DFT-r2SCAN predicts that tetragonal HfZr4TiN6 in P4mm has an a of 3.202 Å, a cell length c of 13.61 Å, a theoretical density of 8.037 g/cm³ and a mean nearest-neighbor separation of 2.216 Å.

DFT-HSE06 predicts that rhombohedral bismuth ferrite in R3c (-2% isotropic strain within the (0001) plane) has an a of 5.466 Å, a cell length c of 14.14 Å, a theoretical density of 8.521 g/cm³, a mean nearest-neighbor separation of 1.996 Å, a largest O–ligand distance in the first coordination shell of 2.485 Å and an ε_⊥ (normal to the (0001) plane) of 1.127 %. Experimentally, unstrained BiFeO3 (R3c) has a = 5.578, c = 13.865 Å (powder XRD) and a density of 8.38 g/cm³ (bulk).

DFT-PBEsol gives VS in Pnma (+1% biaxial strain in the (001) plane) an a of 5.828 Å, a unit cell dimension b of 3.181 Å, a cell length c of 5.666 Å, a theoretical density of 5.248 g/cm³, a mean nearest-neighbor separation of 2.309 Å and a smallest first-neighbour distance of sulfur of 2.309 Å. In the lab, VS (Pnma) shows a = 5.854, b = 3.31, c = 5.825 Å (diffraction, on the paper's own axes). In the lab, unstrained VS (phase not stated) shows a density of 4.89 g/cm³ (specific gravity).

DFT-HSE06 predicts that rhombohedral Rb3K3TeS2Se3 in R3 (+0.75% [1-100] uniaxial strain) has an a of 9.239 Å, a cell length c of 18.54 Å, a theoretical density of 2.933 g/cm³, a mean nearest-neighbor separation of 2.872 Å, a smallest first-neighbour distance of rubidium of 3.519 Å and a largest Rb–ligand distance in the first coordination shell of 4.488 Å.

DFT-PBEsol gives tetragonal tungsten trioxide in P-421m (-1.5% isotropic strain within the (001) plane) an a of 7.461 Å.

DFT-r2SCAN predicts that rhombohedral HfInSe2 in R-3m has an a of 3.682 Å, a cell length c of 28.31 Å, a theoretical density of 6.761 g/cm³ and a mean nearest-neighbor separation of 2.776 Å.

DFT-r2SCAN predicts that trigonal Ga2AlP2As in P3m1 has an a of 3.908 Å, a cell length c of 9.574 Å, a theoretical density of 3.977 g/cm³, a mean nearest-neighbor separation of 2.375 Å, a smallest first-neighbour distance of aluminum of 2.365 Å and a largest Al–ligand distance in the first coordination shell of 2.415 Å.

DFT-r2SCAN gives orthorhombic Ba2WO5 in Pnma (+3% [001] uniaxial strain) an a of 7.359 Å, a unit cell dimension b of 5.693 Å, a cell length c of 11.88 Å, a theoretical density of 7.185 g/cm³, a mean nearest-neighbor separation of 2.100 Å and a smallest first-neighbour distance of oxygen of 1.837 Å. Experiment gives Ba2WO5 (Pnma) a = 7.383, b = 5.714, c = 11.47 Å (single crystal, single-crystal X-ray diffraction, on the paper's own axes).